Computed values

Within r2SCAN, BaLa$_{2}$MnS$_{5}$ (space group I4/mcm, No. 140) is found to have a max. atomic moment of 4.00 Bohr magnetons, a μ_0M_s of 0.00 T and a FM stabilisation energy against the most favourable competing order of -25 meV per magnetic atom. Experimentally, BaLa2MnS5 (I4/mcm) has an ordered moment of 4.21 μB (for Mn, 7 K, powder neutron diffraction).
Within r2SCAN, GdSF (space group P4/nmm) is found to have a max. atomic moment of 6.92 Bohr magnetons, a μ_0M_s of 0.00 T and a FM stabilisation energy against the most favourable competing order of -1 meV per magnetic atom.
Within r2SCAN, MgMnSi (space group P4/nmm) is found to have a max. atomic moment of 3.30 Bohr magnetons, a μ_0M_s of 0.00 T, an absolute value of the spin polarization at E$_{F}$ of 0.00 % and a FM stabilisation energy against the most favourable competing order of -76 meV per magnetic atom.
Within r2SCAN, Cr8Ru (space group R-3) is found to have a max. atomic moment of 2.46 Bohr magnetons, a μ_0M_s of 0.00 T, an absolute value of the spin polarization at E$_{F}$ of 0.00 % and a FM stabilisation energy against the most favourable competing order of -272 meV per magnetic atom.
Ti$_{4}$InC$_{2}$ (space group Cmcm, No. 63) was studied in r2SCAN (remark: the magnetic order is undecided), where its max. atomic moment equals 0.22 Bohr magnetons, its μ_0M_s equals 0.00 T, its absolute value of the spin polarization at E$_{F}$ equals 0.00 % and its FM stabilisation energy against the most favourable competing order equals -2 meV per magnetic atom.
Within r2SCAN, TaRh6In5 (space group P-3m1) (remark: the magnetic order is undecided) is found to have a max. atomic moment of 0.23 Bohr magnetons, a μ_0M_s of 0.07 T, an absolute value of the spin polarization at E$_{F}$ of 21 % and a FM stabilisation energy against the most favourable competing order of 2 meV per magnetic atom.
Within r2SCAN, ferric titanate (space group Cmc2$_{1}$, No. 36) is found to have a max. atomic moment of 3.75 Bohr magnetons, a μ_0M_s of 0.00 T and a FM stabilisation energy against the most favourable competing order of -236 meV per magnetic atom.
Within r2SCAN, Mg$_{2}$TiIn$_{4}$ (space group Cmmm, No. 65) is found to have a max. atomic moment of 0.94 Bohr magnetons, a μ_0M_s of 0.00 T, an absolute value of the spin polarization at E$_{F}$ of 0.00 % and a FM stabilisation energy against the most favourable competing order of -16 meV per magnetic atom.
Ni2PdS4 (space group Imma) was studied in r2SCAN+rVV10, where its max. atomic moment equals 0.68 Bohr magnetons, its μ_0M_s equals 0.01 T and its absolute value of the spin polarization at E$_{F}$ equals 63 %.
Sr$_{3}$Mo$_{2}$O$_{7}$ (space group C2/c, No. 15) was studied in r2SCAN+U, where its max. atomic moment equals 1.02 Bohr magnetons, its μ_0M_s equals 0.00 T and its FM stabilisation energy against the most favourable competing order equals -96 meV per magnetic atom.
Within r2SCAN+U, CuAu$_{2}$RuO$_{4}$ (space group P2/m, No. 10) is found to have a max. atomic moment of 1.07 Bohr magnetons, a μ_0M_s of 0.11 T, an absolute value of the spin polarization at E$_{F}$ of 76 % and a FM stabilisation energy against the most favourable competing order of -44 meV per magnetic atom.
CaMn(CO3)2 (space group R-3) was studied in r2SCAN+U, where its max. atomic moment equals 4.30 Bohr magnetons, its μ_0M_s equals 0.00 T and its FM stabilisation energy against the most favourable competing order equals -2 meV per magnetic atom.